First-principles data

We ran MACE-MPA-0 (machine-learned potential) on the calcium germanide CaGe (space group #63) and found that its cell volume per atom is 24.9 Å³/atom. When SrAlInSnO6 (space group #146) is calculated with PBEsol, the cell volume per atom is 12.2 Å³/atom. When In3AlAs4 (space group P3m1) (-0.75% biaxial strain in the (0001) plane) is calculated with PBEsol, the cell volume per atom is 26.5 Å³/atom. When the strontium zirconium nitride SrZrN2 (space group #166) is calculated with PBEsol, the cell volume per atom is 14.3 Å³/atom. When intermetallic ReNi2 (space group #63) is calculated with SevenNet-0 (machine-learned potential), the cell volume per atom is 12.1 Å³/atom. We ran CAM-B3LYP on Sn3SSe2 (space group #15) and found that its cell volume per atom is 28.6 Å³/atom. We ran PBEsol on SnPb3CGe3 (space group #156) and found that its cell volume per atom is 27.2 Å³/atom. When MgGa2SiN4 (space group #121) (at a pressure of 3 GPa) is calculated with r2SCAN, the cell volume per atom is 10.8 Å³/atom. We ran rMS-RPBEl on intermetallic ScCo2Pb (space group #225) and found that its cell volume per atom is 15.7 Å³/atom. When TaV (space group Pm-3m) (1 + 1 superlattice) is calculated with r2SCAN, the cell volume per atom is 15.7 Å³/atom. We ran PET-OMAD-S (machine-learned potential) on B2PBi (space group R3m) and found that its cell volume per atom is 15.5 Å³/atom. When scandium monoselenide (space group #187) is calculated with vdW-DF-cx, the cell volume per atom is 20.1 Å³/atom. Experimentally, ScSe (Fm-3m) has a volume of 20.09 Å³/atom (diffraction).